ordered Cs0.5K0.5CaBi [P4mm] by PET-OMat-S (machine-learned potential) → volume per atom 44.3 Å^3/atom
Ba2SmCu3O6 [P4/mmm] by GGA-PBEsol → volume per atom 14.6 Å^3/atom
InHf3Zr2N4 [Cm] by BEEF-vdW → volume per atom 14.6 Å^3/atom
ordered AlP0.6As0.2Sb0.2 [R3m] by GGA-PBEsol → volume per atom 22.5 Å^3/atom
CaClCs2I3 [Immm] by HSE → volume per atom 47.3 Å^3/atom
In4AlGa7P6As6 [P1] by GGA-PBEsol → volume per atom 23.1 Å^3/atom
ordered Ge0.5Si0.5O2 [I41md] by rigid-ion Morse (force field) → volume per atom 8.9 Å^3/atom
NbPdZn2 [P4/mmm] by GGA-PBEsol → volume per atom 14.6 Å^3/atom
CaYAsS [R3m] by PET-MAD-S 1.6 (machine-learned potential) → volume per atom 24.4 Å^3/atom
LaAuGaAl2 [Imm2] by PET-OMat-S (machine-learned potential) → volume per atom 21.0 Å^3/atom
4H-Ge [P63/mmc] by r²SCAN → volume per atom 22.9 Å^3/atom; vs measured: Ge (Fd-3m): volume 22.64 Å³/atom (298 K, diffraction)
Mg3HfTiMnN6 [C2] by GGA-PBEsol → volume per atom 9.9 Å^3/atom
diphosphorus trisulfide (P2S3) [P21/c] by HSE06+D3 → volume per atom 24.0 Å^3/atom
N5Sc4Ta [Immm] by MACE-MPA-0 (machine-learned potential) → volume per atom 11.1 Å^3/atom
GeSc2Zn3 [Fmmm] by vdW-DF3-opt2 → volume per atom 16.8 Å^3/atom
Pb2Sn2Te3S [P4/mmm] by r²SCAN → volume per atom 31.9 Å^3/atom
GaSn2Bi [I-42d] by r²SCAN → volume per atom 33.8 Å^3/atom
InTi2 [I4/mmm] by PET-OMat-S (machine-learned potential) → volume per atom 18.7 Å^3/atom
Al4N2SSi [Fmm2] by PET-OMat-S (machine-learned potential) → volume per atom 15.4 Å^3/atom
ordered Zr0.5Ti0.5PtPd2 [P4/mmm] by GGA-PBEsol → volume per atom 15.2 Å^3/atom
BiGaSr [Pnma] by MACE-MPA-0 (machine-learned potential) → volume per atom 32.5 Å^3/atom
V2Zn3HgGa2 [Fmmm] by r²SCAN → volume per atom 14.7 Å^3/atom
Ag4Au5Cu6 [R3] by r²SCAN → volume per atom 16.6 Å^3/atom
ordered Ta0.5Nb0.5Co [P21/m] by MACE-MPA-0 (machine-learned potential) → volume per atom 14.3 Å^3/atom
Ir3Si2 [P-3m1] by PET-OMat-S (machine-learned potential) → volume per atom 14.5 Å^3/atom
Ag5Al [P-3m1] by r²SCAN → volume per atom 17.0 Å^3/atom
Sc2TlInSe4 [P2/m] by GGA-PBEsol → volume per atom 24.6 Å^3/atom
Rh4Cu5 [I4/mmm] by PET-OMAD-S (machine-learned potential) → volume per atom 12.4 Å^3/atom
BaSrScTiO6 [F-43m] by MACE-MPA-0 (machine-learned potential) → volume per atom 13.5 Å^3/atom
cesium lead iodide dibromide (CsPbIBr2) [Cmc21] by BEEF-vdW → volume per atom 44.9 Å^3/atom
AlC3MoNb2 [Cm] by r²SCAN → volume per atom 11.7 Å^3/atom
Cd2HgSTe2 [I-4m2] by PET-OMat-S (machine-learned potential) → volume per atom 32.9 Å^3/atom